CGe2Mg3N6 (C2/m) by TASK → electron effective mass 0.55 m_e
RuY4Zn3 (P4/mmm) by rev-vdW-DF2 → formation energy -0.4 eV/atom
GeSiSn (P3m1), +2% biaxial strain in the (0001) plane by SevenNet-l3i5 (machine-learned potential) → energy relative to the unstrained cell 6.328 meV/atom, mean in-plane stress, positive in tension 1.880 GPa
Co4MnTi3 (Im-3m) by r2SCAN+rVV10 → density of states within about 0.2 eV of the Fermi level 0.584 states/eV per atom, spin polarisation near the Fermi level 75.81 %, largest spin moment on one atom 3.466 μB
NaKTa2S4 (P-3m1) by PET-MAD-S 1.6 (machine-learned potential) → shear modulus (Hill average) 48.69 GPa, Young's modulus (Hill average) 120.5 GPa, elastic constant C11 151.7 GPa, elastic constant C12 56.79 GPa, elastic constant C13 31.23 GPa, elastic constant C33 148.2 GPa
As3CuPb2 (Cc), +1.5% biaxial strain in the (010) plane by HSE06 → calculated band gap 0.0 eV
HfNi4Al3 (P4/mmm) by PET-OMat-S (machine-learned potential) → volume 13 Å³/atom
TaW3 (Pmm2) by SevenNet-0 (machine-learned potential) → formation energy -0.2 eV/atom
BaHf3O9Sr2 (P4/mmm) by PBEsol → lowest optical phonon at the zone centre (negative if imaginary) -42.04 cm⁻¹, mean electronic relative permittivity 4.572, long-wavelength refractive index (mean over directions) 2.138, birefringence (extraordinary less ordinary index) -0.001
beta-NNb2 by PET-OMat-S (machine-learned potential) → formation energy -0.9 eV/atom [experiment: formation enthalpy = -255.6 kJ/mol (298.15 K, combustion bomb calorimetry)]
10H-CSi (P3m1), -0.5% biaxial strain in the (10-10) plane by r2SCAN → energy relative to the unstrained cell 0.937 meV/atom, mean in-plane stress, positive in tension -2.933 GPa
Rh4SbAs3Se4 (R3) by HSE06 → density 8.263 g/cm³, mean distance to the nearest neighbour 2.461 Å, lattice constant a 8.528 Å, lattice constant c 10.28 Å, mean distance from Sb to its 4 nearest neighbours 2.543 Å, mean distance from As to its 4 nearest neighbours 2.463 Å
CuRhSe2 (R-3m) by PBEsol → reflectance at 589 nm 67.19 %, refractive index at 589 nm 2.445, extinction coefficient at 589 nm 4.236, refractive index at 193 nm 1.368, extinction coefficient at 193 nm 1.875
CuLiPd6Pt4 (I4/mmm) by optB86b-vdW+SOC → density of states within about 0.4 eV of the Fermi level 1.206 states/eV per atom
FeNbTi2V2 (C2/m) by r2SCAN (remark: without LO-TO splitting) → highest zone-center phonon 379 cm-1
AgFRaS (P4/nmm) by HISS → volume 22 Å³/atom